Simulation summary

When Y (P63/mmc) at ambient pressure is measured, the volume is 33.79 Å³/atom (diffraction). Within PBE, hcp Y (P63/mmc) (at 6 GPa) is found to have a cell volume per atom of 29 Å^3/atom. When unstrained Ag5PS4Cl2 (Amm2) is measured, the volume is 21.53 Å³/atom (diffraction). Ag5PS4Cl2 (Amm2) (+0.8% biaxial strain in the (010) plane) was studied in LDA, where its cell volume per atom equals 20 Å^3/atom. In experiments on LiNbO3 (R3c), the volume is 10.62 Å³/atom (diffraction). Within MACE-MPA-0 (machine-learned potential), ferroelectric lithium niobate (R3c, #161) is found to have a cell volume per atom of 11 Å^3/atom. Within PBE, LiHo4Fe4Cu3 (P63mc, #186) is found to have a cell volume per atom of 18 Å^3/atom. yttrium hexaboride (Pm-3m, #221) was studied in PBEsol+SOC, where its cell volume per atom equals 10 Å^3/atom. zinc-blende aluminum phosphide was studied in GFN1-xTB (tight binding), where its cell volume per atom equals 21 Å^3/atom. scandium(III) selenide (R-3m, #166) was studied in r2SCAN+rVV10, where its cell volume per atom equals 24 Å^3/atom. Ca2GaIn (Amm2, #38) was studied in rev-vdW-DF2, where its cell volume per atom equals 28 Å^3/atom. Within r2SCAN, Ga4Cl7 (R-3m, #166) (under an applied pressure of 2 GPa) is found to have a cell volume per atom of 24 Å^3/atom. Nb2ZrTiO8 (P-42m) was studied in PBE, where its cell volume per atom equals 11 Å^3/atom. Within LDA, MnPdNi2 (R3m, #160) (remark: not the ground state; doubtful) is found to have a cell volume per atom of 11 Å^3/atom. InGaAs2 (P3m1, #156) was studied in PBEsol, where its cell volume per atom equals 25 Å^3/atom.